## KAuS (Pnma)
r²SCAN+SOC results
volume per atom: 30.9 Å³/atom
measured: KAuS (Cmcm): volume = 26.89 Å³/atom (diffraction)

## TaRh₃ (P6₃/mmc)
LDA results
volume per atom: 14.0 Å³/atom
measured: TaRh3 (Pm-3m): volume = 14.38 Å³/atom (diffraction)

## normal spinel Mg2SnO4 (Fd-3m)
PET-OMAD-S+D3(BJ) (machine-learned potential) results
volume per atom: 11.1 Å³/atom

## Ag₂SnH₆ (P3̄m1)
OFR2 results
volume per atom: 13.1 Å³/atom

## SrRuSn₃ (I4mm)
AM05 results
volume per atom: 25.3 Å³/atom

## Nb2WMo9 (Immm)
PBEsol results
volume per atom: 15.7 Å³/atom

## Sn₆SiS₈ (F4̄3m)
rVV10 results
volume per atom: 31.4 Å³/atom

## IrAuIn₂ (Fm3̄m)
TPSS results
volume per atom: 18.2 Å³/atom

## Pd₃InC (Pm3̄m)
HSE06 results
volume per atom: 14.4 Å³/atom

## MnCo₂Pt (P4/mmm)
mBEEF results
volume per atom: 13.0 Å³/atom

## CdSiPAs (I2₁2₁2₁)
LDA results
volume per atom: 21.7 Å³/atom

## Pt₂Cu (C2/c)
HSE12 results
volume per atom: 14.2 Å³/atom

## Al₂Si (P3̄m1)
HSE06+D3(BJ) results
volume per atom: 17.7 Å³/atom

## SnGe₉ (Cm)
HSE06 results
volume per atom: 24.1 Å³/atom

## RbCrF₆ (R3̄), (0001) biaxial strain, ε = -2.4%
HSE06 results
volume per atom: 15.9 Å³/atom

## MgZn2O3 (P63mc)
PBEsol results
volume per atom: 11.8 Å³/atom